{"compound": "Cl2Li5PS4", "space_group": "Amm2, orthorhombic", "system": "-0.75% uniaxial strain parallel to [010]", "method": "TPSS", "hole eff. mass (directional harmonic avg.) [m_e]": 1.387}
{"compound": "GeS2Sc2Te2", "space_group": "Imm2, orthorhombic", "method": "r2SCAN", "remark": "doubtful: it relaxed to a cell whose proportions differ from the given one's by over 8%", "calculated band gap [eV]": 0.58}
{"compound": "Au3CuSn4", "space_group": "P2/m, monoclinic", "system": "+3% uniaxial strain parallel to [001]", "method": "LDA", "near-Fermi-level density of states (DOS, window half-width ≈ 0.2 eV) [states/eV per atom]": 0.347}
{"compound": "WC", "space_group": "Fm-3m", "system": "-1.5% biaxial strain in the (110) plane, other dimensions held", "method": "MACE-MPA-0 (machine-learned potential)", "E(ε) − E(0) [meV atom⁻¹]": 12.69, "direction-averaged in-plane stress σ_ip (positive for tension) [GPa]": -14.50}
{"compound": "HgS (mercuric sulfide)", "space_group": "P3121, trigonal", "method": "PBEsol", "formation enthalpy [eV atom⁻¹]": -0.07, "experimental value": "formation enthalpy -0.3014 eV/atom (298 K, red form)"}
{"compound": "Sr4IrCrO8", "space_group": "Cmmm", "method": "PBE+U", "highest spin moment of any atom [μB]": 2.750}
{"compound": "ordered HgS0.5Te0.5", "space_group": "R3m, rhombohedral", "method": "Stillinger-Weber (force field)", "remark": "without LO-TO splitting", "ω_max(Γ) [cm^-1]": 329}
{"compound": "NiSi4Ta3", "space_group": "Pm, monoclinic", "system": "(001) plane strained biaxially by -3%", "method": "PBEsol", "remark": "doubtful: the average over energy may be far from the value at the Fermi level itself, and can even change the other way", "near-Fermi-level density of states (DOS, window half-width ≈ 0.2 eV) [states/eV per atom]": 0.383}
{"compound": "bulk Janus 3R-MoSSe", "method": "GW (G0W0@PBE)", "calculated band gap [eV]": 0.99, "experimental value": "MoSSe (P3m1): optical gap 1.78 eV (film, 1 layer, 0 K, photoluminescence of the neutral exciton)"}
{"compound": "NbSi4Ti", "space_group": "Amm2, orthorhombic", "method": "PET-OMat-S (machine-learned potential)", "volume [A^3/atom]": 14.7}
{"compound": "Li2Ni3O8Te", "space_group": "R-3m, rhombohedral", "method": "PBE+U", "highest spin moment of any atom [μB]": 1.510}
{"compound": "cubic STO", "system": "P = 6 GPa", "method": "PBEsol", "unit-cell edge length a [Å]": 3.857, "mass density [g/cc]": 5.311, "average nearest-neighbor distance [Å]": 2.088, "smallest first-neighbour distance of strontium [Å]": 2.727, "maximum first-shell bond length around strontium [Å]": 2.727, "change in cell volume [%]": -2.983, "experimental value": "SrTiO3 (Pm-3m) at ambient pressure: density 5.13 g/cm³ (synthetic); SrTiO3 (cubic perovskite, Pm-3m) at ambient pressure: a = 3.905 Å (single crystal, XRD)"}